Na2AgPbCl6 (R3) / r2SCAN+rVV10 / average volume per atom: 26 Å³ per atom
La4Ag3In (R-3m) / DFT-r2SCAN / real part of the relative permittivity at 633 nm: -2.1 / Im(ε) at 633 nm: 16
CoHPO3·H2O (Pca2_1, #29) / r2SCAN+U+rVV10 / nearest-neighbour H–O distance: 0.98 angstrom / nearest-neighbour H–P distance: 1.40 angstrom / nearest-neighbour P–O distance: 1.52 angstrom / nearest-neighbour Co–O distance: 2.06 angstrom
intermetallic Sr2AuSn (P2_1/m, #11) / DFT-r2SCAN / EFG V_zz (Sn): -10.2 ×10²¹ V/m² / (V_xx − V_yy)/V_zz at the Sn site: 0.64
OsC4O4Cl2 (C2/c, #15) / r2SCAN+rVV10 / average volume per atom: 17 Å³ per atom [measured: volume = 17.95 Å³/atom (diffraction)]
SrRhSb2 (strontium rhodium antimonide) (Cmcm, #63) / r2SCAN+rVV10 / rigidity modulus: 24.2 GPa / modulus of elasticity in tension: 65.2 GPa / ν: 0.35 / crystallographic density D_x: 7.03 g/cm^3 / B: 70.9 GPa / elastic anisotropy index Aᵁ: 0.12
C12H20Ge2O2 (P21/c) / r2SCAN+SOC / r2SCAN gap with SOC: 1.45 eV
C2H10Cr2N2O7 (C2/c) / r2SCAN+U+rVV10 / stiffness coefficient c11: 64.1 GPa / stiffness coefficient c12: 16.4 GPa / stiffness coefficient c13: 27.3 GPa / stiffness coefficient c22: 64.7 GPa / stiffness coefficient c23: 10.4 GPa / stiffness coefficient c33: 40.9 GPa
BaMgPd2 (Pmmn) / DFT-r2SCAN / density of states at the Fermi energy: 0.39 per eV per atom
angelellite (Fe4O3(AsO4)2) (P-1) / r2SCAN+U / occupation n_2p per O atom: 5.1 / occupied O 2p band center relative to the valence band maximum: -3.02 eV
Cs3Pu2Br5Cl2 (I4/mmm) / r2SCAN+rVV10 / magnitude of the Pu spin magnetic moment with spin-orbit coupling: 5.14 μ_B
SrZn(AsO4)(OH) (P2_12_12_1, #19) / DFT-HSE06 / calculated lowest direct bandgap: 4.87 eV / bandgap calculated with spin–orbit coupling (SOC): 4.87 eV
intermetallic Ca5Ag4Sn (P4/mmm, #123) / DFT-r2SCAN / stiffness coefficient c11: 55.8 GPa / stiffness coefficient c12: 34.1 GPa / stiffness coefficient c13: 32.0 GPa / stiffness coefficient c33: 59.8 GPa / stiffness coefficient c44: 23.7 GPa / stiffness coefficient c66: 20.7 GPa
Ag2GaBi (R-3m) / DFT-r2SCAN / formation energy per atom: 0.1 eV/atom
Ba2YbSbO6 (Fm-3m, #225), Mössbauer hyperfine parameters of 121Sb / DFT-r2SCAN / Sb isomer shift relative to InSb: 8.38 mm/s / quadrupolar coupling constant at the Sb nucleus: 0.04 mm/s / EFG V_zz (Sb): -0.087 ×10²¹ V/m² / (V_xx − V_yy)/V_zz at the Sb site: 0.00
ordered Ba0.5Sr0.5Al2 (Imm2, #44) / DFT-r2SCAN / formation energy per atom: -0.3 eV/atom
Cu3Ni4ZrO12 (copper nickel zirconium oxide) (Im-3, #204) / r2SCAN+U / average volume per atom: 9 Å³ per atom
intermetallic Y3Ag4Sn4 (Immm, #71) / DFT-r2SCAN / real part of the relative permittivity at 633 nm: 7.4 / Im(ε) at 633 nm: 20
KSrInTe3 (potassium strontium indium telluride) (Cmcm, #63) / r2SCAN+rVV10 / occupied Te 5s band center relative to the valence band maximum: -10.19 eV / occupation n_5p per Te atom: 4.8 / occupied Te 5p band center relative to the valence band maximum: -1.55 eV
Cs2CaI3Br (Immm, #71) / r2SCAN+rVV10 / E_above_hull: 19 meV atom⁻¹ / cohesive energy per atom: 3.30 eV/atom / crystallographic density D_x: 3.90 g/cm^3 / ΔH_f (incl. SOC): -1.912 eV/atom
intermetallic Sc6RuZn5 (Cmmm, #65) / DFT-r2SCAN / occupation n_3d per Sc atom: 2.1 / band center ε_3d − E_F of occupied Sc states: -1.66 eV / occupation n_4d per Ru atom: 7.6 / band center ε_4d − E_F of occupied Ru states: -2.11 eV / occupation n_3d per Zn atom: 9.9 / band center ε_3d − E_F of occupied Zn states: -7.24 eV
hexagonal CoNiP (P-62m) / DFT-r2SCAN / nearest-neighbour Co–P distance: 2.15 angstrom / nearest-neighbour Ni–P distance: 2.27 angstrom
CsCeIn2Cl6 (cesium cerium indium chloride) (R3, #146) / DFT-HSE06 / calculated band-gap energy: 4.2 eV
intermetallic HfTaV4 (F-43m, #216) / DFT-r2SCAN / magnetisation μ_0M: 0.24 T / spin polarization P at the Fermi energy: -56 %
Pt8Cu2In (C2/m) / DFT-r2SCAN / Pt 5d PDOS at E_F (states/eV/Pt atom): 0.80 / Cu 3d PDOS at E_F (states/eV/Cu atom): 0.24 / In 5s PDOS at E_F (states/eV/In atom): 0.044 / In 5p PDOS at E_F (states/eV/In atom): 0.16
Na3ThTi2Te6 (sodium thorium titanium telluride) (C2/m, #12) / r2SCAN+rVV10 / average volume per atom: 29 Å³ per atom
1T-SnSe2 (P-3m1) / r2SCAN+rVV10 / electron mass m* in the basal (ab) plane: 0.31 m₀ / m_e* along c: 0.49 m₀ [measured: electron mass = 2.9 m_e (trigonal, density-of-states), electron mass = 0.4 m_e (trigonal)]
Rb2AgBrCl3 (Amm2, #38) / r2SCAN+rVV10 / mean local plus induced spin moment per Ag atom: 1 μ_B
TlAsF6 (R-3, #148) / DFT-r2SCAN / stiffness coefficient c15: -0.7 GPa
InRhF6 (indium rhodium fluoride) (C2/m, #12) / r2SCAN+rVV10 / electron mass 4° off the [10−1] direction: 1.1 m₀ / electron mass 4° off the [101] direction: 2.7 m₀ / electron effective mass m_e* along the b direction: 31 m₀
intermetallic MnPd10 (C2/m, #12) / DFT-r2SCAN / rigidity modulus: 62.0 GPa / modulus of elasticity in tension: 166 GPa / ν: 0.34 / crystallographic density D_x: 11.3 g/cm^3 / B: 176 GPa / elastic anisotropy index Aᵁ: 0.93
intermetallic Ti6Pt5Ga (C2/m, #12) / DFT-r2SCAN / mean Bader atomic volume of titanium: 10.1 Å³ / mean Bader atomic volume of platinum: 21.6 Å³ / mean Bader atomic volume of gallium: 16.4 Å³